SevenNet-l3i5+D3(BJ) (machine-learned potential) predicts that ordered Hg0.5Mg0.5Se (space group P63mc) has a volume of 27.8 Å³/atom.
PET-OMat-S (machine-learned potential) gives ordered Sn0.5Ge0.5 (space group P-6m2) a volume of 30.0 Å³/atom.
LDA gives Cr1 Nb1 Se4 (space group Cmmm) a volume of 21.3 Å³/atom.
r2SCAN predicts that InAl3 (space group P-6m2) has a volume of 18.6 Å³/atom.
PBEsol gives ZrVSi2 (space group Immm) a volume of 15.3 Å³/atom.
PBEsol predicts that rutile NiF2 (+2% biaxial strain in the (001) plane) (remark: doubtful) has a volume of 10.8 Å³/atom. In experiments on unstrained NiF2 (P42/mnm), the volume is 11.11 Å³/atom (diffraction).
PBE gives CuScSn2O6 (space group R3) a volume of 12.5 Å³/atom.
PET-OMAD-S (machine-learned potential) predicts that Al1 N5 Sc2 Y2 (space group R3m) (+2.25% biaxial strain in the (0001) plane) has a volume of 12.2 Å³/atom.